* zincblende BeS, at 6 gigapascals: DFT (PBEsol) calculated band-gap energy 2.78 eV [experimental value: BeS (F-43m) at ambient pressure: band gap = 5.5 eV]
* LiBr (F-43m, No. 216): rSCAN calculated band-gap energy 5.56 eV [experimental value: LiBr (NaCl structure, Fm-3m): band gap = 7.6 eV]
* CuIr (P-6m2, No. 187): WC calculated band-gap energy 0.00 eV
* alpha-GeTe (R3m), +2% biaxial strain in the (0001) plane, other dimensions held: PBE0@PBE calculated band-gap energy 1.42 eV [experimental value: unstrained GeTe (R3m): optical gap = 0.5 eV]
* BeZn2Se3 (I-4m2, No. 119): HSE06@PBE calculated band-gap energy 3.06 eV
* Cu2PdH2 (I4/mmm, No. 139), using the Li2PdH2 cell parameters: DFT (PBEsol) calculated band-gap energy 0.00 eV
* ZnO, (0001) plane strained biaxially by +1.6%, remaining dimensions unchanged: DFT (PBEsol) calculated band-gap energy 0.65 eV [experimental value: unstrained ZnO (P63mc): band gap = 3.37 eV (300 K)]
* Ti2NbCN2 (I4/mmm, No. 139): DFT (LDA) calculated band-gap energy 0.00 eV
* AgHgS (Cmcm): DFT (r2SCAN) (remark: doubtful: it relaxed to a cell whose proportions differ from the given one's by over 8%) calculated band-gap energy 0.00 eV
* TiP-type ZrAs (P63/mmc), +3.6% biaxial strain in the (0001) plane: DFT (PBEsol) calculated band-gap energy 0.00 eV [experimental value: unstrained ZrAs (P63/mmc): band gap = 0 eV (metallic, no gap)]
* RuCu2Al (P-3m1, No. 164): RPBE calculated band-gap energy 0.00 eV
* Ta (Im-3m, No. 229), (001) plane strained biaxially by -0.75%: DFT (r2SCAN) calculated band-gap energy 0.00 eV [experimental value: unstrained Ta (Im-3m): band gap = 0 eV (a metal, no gap)]
* wurtzite CdTe (P63mc): RPBE calculated band-gap energy 0.65 eV [experimental value: CdTe (P63mc): band gap = 1.47 eV (film, UV-Vis absorption)]
* ordered Hg0.5Zn0.5Te (P3m1, No. 156): DFT (PBEsol) calculated band-gap energy 0.00 eV
* MgCN2 (R-3m, No. 166): GW (G0W0 from PBEsol) calculated band-gap energy 6.19 eV
* layered LiRhO2: HSE06@PBE calculated band-gap energy 3.26 eV
* rutile-type SiO2, at 8 gigapascals: GW (G0W0 from PBE) calculated band-gap energy 8.42 eV [experimental value: SiO2 (P42/mnm) at ambient pressure: optical gap = 8.75 eV (single crystal, 290 K, optical absorption threshold)]
* ordered Rb0.25K0.75I (Pm-3m, No. 221): PBE0@PBE calculated band-gap energy 5.66 eV
* matlockite-type BaFCl: LAK calculated band-gap energy 5.99 eV
* Na2HgO2 (I4/mmm, No. 139): HSE06@PBE calculated band-gap energy 3.14 eV
* half-Heusler ScPtSb (F-43m, No. 216): hybrid DFT (HSE06) calculated band-gap energy 1.05 eV
* wurtzite GeC (P6_3mc, No. 186): mBJ calculated band-gap energy 3.18 eV
* 4H-Ge (P63/mmc): WC calculated band-gap energy 0.00 eV
* KCl: DFT (r2SCAN) calculated band-gap energy 5.84 eV [experimental value: band gap = 8.1 eV (threshold of recombination-luminescence excitation)]
* NaLi3H4 (Pm-3m): GW (G0W0 from PBE) calculated band-gap energy 5.44 eV
* antiperovskite Na3OCl, (001) plane strained biaxially by +1%: GW (G0W0 from PBE) calculated band-gap energy 4.05 eV
* YGaN2 (P-4m2, No. 115), (001) plane strained biaxially by -3%, remaining dimensions unchanged: GW (G0W0 from PBEsol) calculated band-gap energy 1.44 eV
* YScIn2N4 (I-4m2, No. 119): TPSS calculated band-gap energy 1.20 eV
* PbSb2O6-type CaSb2O6: DFT (LDA) calculated band-gap energy 2.43 eV [experimental value: band gap = 3.6 eV (layered structure)]
* AgCuIn2 (P-3m1): DFT (PBE) calculated band-gap energy 0.00 eV
* Al2NP (Pmc2_1, No. 26), using the Ga2NP cell parameters: HSE03 calculated band-gap energy 1.09 eV
* Cs2TiCl6 (Fm-3m), +1.6% biaxial strain in the (001) plane: PBE0 calculated band-gap energy 4.32 eV [experimental value: Cs2TiCl6 (Fm-3m): optical gap = 2.54 eV (film, optical absorption onset)]